Simulation summary

cubic lithium hydride (space group No. 225) (at 10 GPa) was studied in LDA, where its G_VRH equals 68.57 GPa, its VRH Young's modulus equals 156.1 GPa, its C11 equals 177.8 GPa, its C12 equals 19.06 GPa and its C44 equals 62.19 GPa. In experiments on LiH (B1, Fm-3m) at ambient pressure, the C12 is 14.93 GPa (single crystal, 298 K). In experiments on LiH (Fm-3m) at ambient pressure, the shear modulus is 35.9 GPa (polycrystal, 298 K, 6Li isotope, ultrasound), the Young's modulus is 77.6 GPa (polycrystal, 298 K, 7Li isotope, ultrasound) and the C11 is 66.8 GPa (single crystal, 298 K, 7Li isotope, adiabatic). In experiments on LiH (NaCl type, Fm-3m) at ambient pressure, the C44 is 46.2 GPa (single crystal, 298 K, 7Li isotope, ultrasonic).
tetragonal Co2ScSi2 (space group No. 139) was studied in PET-OMAD-S (machine-learned potential), where its G_VRH equals 94.48 GPa, its VRH Young's modulus equals 237.3 GPa, its C11 equals 261.7 GPa, its C12 equals 111.9 GPa, its C13 equals 107.2 GPa and its C33 equals 284.4 GPa.
Within PET-OMAD-S (machine-learned potential), β-HGaO2 is found to have a G_VRH of 101.4 GPa, a VRH Young's modulus of 249.7 GPa, a Poisson's ratio (Voigt–Reuss–Hill average) of 0.231, a vL (polycrystal) of 7.303 km s⁻¹, a vt (polycrystal) of 4.321 km s⁻¹ and a Debye temperature from elastic constants of 717.0 K.
InI (space group Cmcm) was studied in PBEsol, where its G_VRH equals 11.30 GPa, its VRH Young's modulus equals 28.81 GPa, its Poisson's ratio (Voigt–Reuss–Hill average) equals 0.275, its vL (polycrystal) equals 2.502 km s⁻¹ and its vt (polycrystal) equals 1.394 km s⁻¹.
hexagonal delafossite CuYO2 was studied in PBEsol, where its G_VRH equals 34.97 GPa, its VRH Young's modulus equals 96.11 GPa, its C11 equals 188.9 GPa, its C12 equals 68.45 GPa and its C13 equals 94.76 GPa.
MgCaO2 (space group R-3m) was studied in PET-OMAD-S (machine-learned potential), where its G_VRH equals 84.19 GPa, its VRH Young's modulus equals 207.5 GPa, its C11 equals 233.7 GPa, its C12 equals 79.18 GPa, its C13 equals 67.38 GPa and its C33 equals 267.9 GPa.
fluorite cadmium difluoride (at 10 GPa) was studied in PET-OMAD-S (machine-learned potential), where its G_VRH equals 36.38 GPa, its VRH Young's modulus equals 101.3 GPa, its C11 equals 231.2 GPa, its C12 equals 120.5 GPa, its C44 equals 27.31 GPa and its Poisson's ratio (Voigt–Reuss–Hill average) equals 0.393. When CdF2 (Fm-3m) at ambient pressure is measured, the shear modulus is 33 GPa and the C44 is 21.8 GPa. When CdF2 (cubic, Fm-3m) at ambient pressure is measured, the C11 is 184 GPa and the C12 is 67 GPa. When CdF2 (fluorite, Fm-3m) at ambient pressure is measured, the Poisson's ratio is 0.358 (295 K, Hill average of single-crystal constants, ultrasonic pulse).
Within PET-OMAD-S (machine-learned potential), 2H-AgInO2 (space group P63/mmc) is found to have a G_VRH of 30.21 GPa, a VRH Young's modulus of 83.64 GPa, a C11 of 167.8 GPa, a C12 of 71.51 GPa, a C13 of 86.68 GPa and a C33 of 305.2 GPa.
rock salt strontium monoxide (at 6 GPa) was studied in PET-OMAD-S (machine-learned potential), where its G_VRH equals 63.50 GPa, its VRH Young's modulus equals 162.2 GPa, its C11 equals 240.2 GPa, its C12 equals 62.21 GPa, its C44 equals 50.51 GPa and its Poisson's ratio (Voigt–Reuss–Hill average) equals 0.278. Experiment gives SrO (Fm-3m) at ambient pressure a shear modulus of 58.7 GPa (300 K, Hill average of single-crystal elastic constants), a C12 of 42 GPa (single crystal, 200 K) and a C44 of 59.3 GPa (single crystal, 240 K). Experiment gives SrO (NaCl type, Fm-3m) at ambient pressure a C11 of 173 GPa (single crystal, 298 K, adiabatic). Experiment gives SrO (cubic, Fm-3m) at ambient pressure a Young's modulus of 143 GPa (polycrystal, 293 K, isotropic average from single-crystal data) and a Poisson's ratio of 0.21 (polycrystal, 293 K).
Within PBEsol, cubic Cd3SrO4 (space group No. 221) is found to have a G_VRH of 56.27 GPa, a VRH Young's modulus of 146.9 GPa, a maximum zone-centre phonon frequency ω_max of the modelled cell of 439.9 cm^-1, an alloy formation enthalpy from the Fm-3m parent compounds CdO and SrO of 28.72 meV atom⁻¹, a Poisson's ratio (Voigt–Reuss–Hill average) of 0.306 and a vL (polycrystal) of 5.261 km s⁻¹.
rock salt strontium monosulfide (space group No. 225) (at 1 GPa) was studied in PBEsol, where its G_VRH equals 35.87 GPa, its VRH Young's modulus equals 89.12 GPa, its C11 equals 134.0 GPa, its C12 equals 19.39 GPa and its C44 equals 25.97 GPa.
Within PET-OMAD-S (machine-learned potential), trigonal TiHf2C2N (space group No. 164) is found to have a G_VRH of 177.4 GPa, a VRH Young's modulus of 427.5 GPa, a C11 of 466.2 GPa, a C12 of 123.4 GPa, a C13 of 133.8 GPa and a C33 of 457.1 GPa.
tetragonal SrFI (space group No. 129) was studied in PET-OMAD-S (machine-learned potential), where its G_VRH equals 14.25 GPa, its VRH Young's modulus equals 35.03 GPa, its C11 equals 64.37 GPa, its C12 equals 10.98 GPa, its C13 equals 12.66 GPa and its C33 equals 20.12 GPa.
trigonal HfSiC2 (space group No. 156) (-1.6% uniaxial deformation along [1-100]) was studied in PBEsol, where its G_VRH equals 59.15 GPa, its VRH Young's modulus equals 159.5 GPa, its elastic strain energy equals 2.299 meV atom⁻¹, its uniaxial stress σ (positive in tension) equals -3.354 GPa and its Poisson's ratio (Voigt–Reuss–Hill average) equals 0.348.
body-centered cubic molybdenum was studied in PET-OMAD-S (machine-learned potential), where its G_VRH equals 92.32 GPa, its VRH Young's modulus equals 247.5 GPa, its C11 equals 425.0 GPa, its C12 equals 175.3 GPa, its C44 equals 75.31 GPa and its Poisson's ratio (Voigt–Reuss–Hill average) equals 0.341. Experimentally, it has a shear modulus of 125.6 GPa (bcc, polycrystal, 298 K), a Young's modulus of 324 GPa (bcc, 298 K), a C11 of 460 GPa (bcc), a C12 of 176 GPa (bcc), a C44 of 109 GPa (bcc, single crystal, 300 K) and a Poisson's ratio of 0.293 (bcc).
tetragonal HgCd2SeTe2 (space group No. 119) was studied in PET-OMat-S (machine-learned potential), where its G_VRH equals 14.17 GPa, its VRH Young's modulus equals 37.70 GPa, its C11 equals 60.60 GPa, its C12 equals 19.80 GPa, its C13 equals 31.50 GPa and its C33 equals 45.74 GPa.